Compound; Symmetry; Case; Theory; Remark; Result; experimental value
GaPd2RhSc4; #166; (10-10) facet, 6.7 Å film; HSE; doubtful: it includes the strain energy of another functional's geometry; surface energy 1.54 J/m2; -
AlGa2InP2Sb2; #1; -; GGA-PBEsol; -; "Vickers hardness (empirical estimate) 5.273 GPa; longitudinal speed of sound in a polycrystal 4.779 km/s; transverse speed of sound in a polycrystal 2.695 km/s; elastic Debye temperature 303.9 K"; -
CsRbS4Sn2Sr; #8; -; DFT-LDA; -; energy of mixing from Cs2SrSn2S4 and Rb2SrSn2S4 in the C2/m structure 2.312 meV/atom; -
cubic barium silicide; -; Ti substituting for Ba, 1 in 8; DFT-LDA; doubtful: the moment doesn't fit the electron count, so bands are partly filled on this k-mesh; theoretical gap between filled and empty levels 0.000 eV; -
Cu2Hf; #191; (10-11) facet, 6.7 Å film; optB86b-vdW; -; density of states within about 0.2 eV of the Fermi level 0.787 states/eV per atom; -
GeHgSe; #31; (100) facet, 7.8 Å film; r²SCAN; -; theoretical smallest direct gap 1.263 eV; -
Ta2W2C3Si; C2/m; (010) surface, 4.6 Å film; r²SCAN; doubtful: it includes the strain energy of another functional's geometry; surface energy 2.49 J/m2; -
Ag4IS2Sn2Te5Zn2; #1; middle pair; MS0; doubtful: it includes the strain energy of another functional's geometry; interaction energy of the pair (negative for attraction) -0.185 eV; -
NiRu5; #155; (10-10) facet, 8.0 Å film; HSE; doubtful: it includes the strain energy of another functional's geometry; surface energy 3.41 J/m2; -
Cd5S4Se; I-4; (100) surface, 9.3 Å film; GGA-PBEsol; -; ionization potential 5.80 eV; -
Ti2Ge; I4/mcm; (101) surface, 11.7 Å film; HSE; doubtful: it includes the strain energy of another functional's geometry; surface energy 2.01 J/m2; -
AlMnV4; #123; (110) facet, 6.3 Å film; r²SCAN+rVV10; doubtful; "density of states within about 0.2 eV of the Fermi level 0.723 states/eV per atom; spin polarisation near the Fermi level 29.97 %; largest spin moment on one atom 3.350 μB"; -
O8P2Zn3; #2; -; SevenNet-l3i5 (machine-learned potential); -; volume 11.8 Å³/atom; O8P2Zn3 (C2/c): volume 12.80 Å³/atom (diffraction)
Ba3Ir2O8Sr; #38; -; r²SCAN; -; density of states within about 0.4 eV of the Fermi level 0.457 states/eV per atom; -
AsCaMn2N; #63; neutral Ca vacancy, 30-atom cell; DFT-LDA; doubtful; "net spin moment of the cell 0.343 μB; largest spin moment on one atom 3.491 μB"; -
Ag2CaF8Ge; #65; -; PET-MAD-S 1.6 (machine-learned potential); without LO-TO splitting; highest zone-center phonon 595 cm-1; -
BaN4Sn2Sr; #82; -; MACE-MPA-0 (machine-learned potential); -; volume 17.9 Å³/atom; -
RbCrSnSe4; Pm; Ga substituting for Sn, 1 in 4; TM; -; theoretical gap between filled and empty levels 0.000 eV; -
Pd7Ti; #12; Ni substituting for Pd (next to 12 Pd), 1 in 28; GGA-PBEsol; doubtful: it relaxed to a cell whose proportions differ from the given one's by over 8%; substitution energy 0.45 eV; -
Au4BiPd3; #139; Ag substituting for Pd (next to 8 Au and 4 Pd), 1 in 15; r²SCAN; -; "lattice constant a 4.104 Å; lattice constant c 16.89 Å; mean distance from the doped site to its 12 nearest neighbours 2.868 Å; change in volume per atom 0.393 %"; -
F3InMn; #12; (100) facet, 21.6 Å film; HISS; not the ground state; magnetic moment 1.00 μB/atom; -
PtTi5Zn2; #139; (100) facet, 9.5 Å film; r²SCAN; -; work function 4.11 eV; -
Cd4HgSTe4; #82; -; r²SCAN; -; volume 33.1 Å³/atom; -
Cl6HgPdTl2; #12; (010) facet, 10.2 Å film; HSE; -; theoretical smallest direct gap 2.976 eV; -
MgCu2Zn6; C2/m; -; HISS; -; theoretical band gap 0.00 eV; -
CdZnO2; Pna21; (010) surface, 3.4 Å film; HSEsol; -; electron affinity 3.92 eV; -
NiCuSn4; P4/mmm; Al substituting for Sn, 1 in 16; GGA-PBEsol; -; substitution energy -0.23 eV; -
Ag4Mg6Y; #187; neutral Ag vacancy (9-fold site), 33-atom cell, from the pure elements; HSE; doubtful: it includes the strain energy of another functional's geometry; formation energy 0.41 eV; -
BaInCrF6; P3m1; Cd substituting for In, 1 in 6; B3PW91; -; "theoretical gap between filled and empty levels 2.141 eV; net spin moment of the cell 19 μB; largest spin moment on one atom 2.851 μB"; -
Hf2Al5Ga; C222; -; DFT-LDA; doubtful: it includes the strain energy of another functional's geometry; energy of mixing from HfGa3 and HfAl3 in the I4/mmm structure 1.268 meV/atom; -
Mg2AgAlSe4; I-42m; (100) surface, 11.9 Å film; HSEsol; -; ionization potential 6.53 eV; -
KLi2Sb; Pmmn; (100) surface, 14.2 Å film; r²SCAN+rVV10; -; electron affinity 2.54 eV; -